Calculated properties

Crystal  Symmetry  System  lab value  Functional  Result
Ge2SiC  P3m1  Sb_Ge (3-fold site), 1 out of 18  -  DFT-PBE  density of states within about 0.4 eV of the Fermi level 0.175 states/eV per atom
ThPt2  Fd-3m  -  -  AM05  density of states within about 0.4 eV of the Fermi level 0.756 states/eV per atom
Ta3Zr2NbSn2  Pm  -  -  DFT-PBE  density of states within about 0.4 eV of the Fermi level 1.139 states/eV per atom; energy of mixing from Ta3Nb3Sn2 and Ta3Zr3Sn2 in the Pmm2 structure 10.93 meV/atom
TaMoS2Se2  P-6m2  As_S, 1 out of 8  -  DFT (LDA)  density of states within about 0.4 eV of the Fermi level 0.418 states/eV per atom
TiCo2Al  P4/mmm  -  TiCo2Al (Fm-3m): ordered moment 0.35 μB (for Co)  DFT (LDA)  density of states within about 0.4 eV of the Fermi level 0.722 states/eV per atom; spin polarisation near the Fermi level 11.63 %; largest spin moment on one atom 0.280 μB
CuZnSe2  R3m  neutral Se-on-Cu antisite, 28-atom cell  -  DFT-PBEsol  density of states within about 0.4 eV of the Fermi level 0.373 states/eV per atom
Zr6CN5  P-3m1  V_Zr^× (site 2 of 3), 36-atom simulation cell  -  DFT (r2SCAN)  density of states within about 0.4 eV of the Fermi level 0.252 states/eV per atom
TiN  -  N_i^×, 32-atom simulation cell  -  DFT (LDA)  density of states within about 0.4 eV of the Fermi level 0.390 states/eV per atom
Nb2Si3C5  Cm  V_C^× (site 2 of 3), 30-atom simulation cell  -  DFT-PBEsol  density of states within about 0.4 eV of the Fermi level 0.414 states/eV per atom
ZrTiSi4  P21/m  -  -  DFT (r2SCAN)  density of states within about 0.4 eV of the Fermi level 0.248 states/eV per atom
CaCo2O4  Cmcm  -  -  DFT (r2SCAN)  density of states within about 0.4 eV of the Fermi level 0.100 states/eV per atom
D022 NbAl3  I4/mmm  -  -  DFT (LDA)  density of states within about 0.4 eV of the Fermi level 0.149 states/eV per atom
PtTe  R-3m  Sb_Te, with 12.5% antimony  -  DFT-PBE  density of states within about 0.4 eV of the Fermi level 0.461 states/eV per atom
YAl2Ge2  P-3m1  -  -  revTPSS  density of states within about 0.4 eV of the Fermi level 0.305 states/eV per atom
Ta3GeSi5  C2  -  -  r2SCAN+rVV10  density of states within about 0.4 eV of the Fermi level 0.290 states/eV per atom
PdNiGeSi  Pmm2  Cu_Ni, with 25% copper  -  DFT-PBE  density of states within about 0.4 eV of the Fermi level 0.352 states/eV per atom
TaMoCo6  P-6m2  -  -  DFT (LDA)  density of states within about 0.4 eV of the Fermi level 0.973 states/eV per atom
ZrCuSiAs  P4/nmm  Sn_As, 1 out of 8  -  r2SCAN+rVV10  density of states within about 0.4 eV of the Fermi level 0.196 states/eV per atom
AlCo  P4/mmm  -  AlCo (B2, Pm-3m): Young's modulus 300 GPa (250 K)  DFT (r2SCAN)  density of states within about 0.4 eV of the Fermi level 0.370 states/eV per atom; shear modulus (Hill average) 134.1 GPa; Young's modulus (Hill average) 328.6 GPa; Poisson's ratio (Hill average) 0.226; longitudinal speed of sound in a polycrystal 7.716 km/s; transverse speed of sound in a polycrystal 4.594 km/s
Ti3Co3Ge2Si  P3  -  -  DFT (LDA)  density of states within about 0.4 eV of the Fermi level 0.778 states/eV per atom
TiNbAlC  P-3m1  Nb_Ti^×, 32-atom simulation cell  -  revPBE  density of states within about 0.4 eV of the Fermi level 0.337 states/eV per atom
NbW3Te8  Pm  V_Te^× (site 8 of 8), 24-atom simulation cell  -  optB88-vdW  density of states within about 0.4 eV of the Fermi level 0.394 states/eV per atom
NbWS2Se2  Cm  P_S (next to 2 Nb and 1 W), 1 out of 12  -  PBE+D3(BJ)  density of states within about 0.4 eV of the Fermi level 0.456 states/eV per atom
Be3Ga  P-6m2  -  -  DFT-PBEsol  density of states within about 0.4 eV of the Fermi level 0.211 states/eV per atom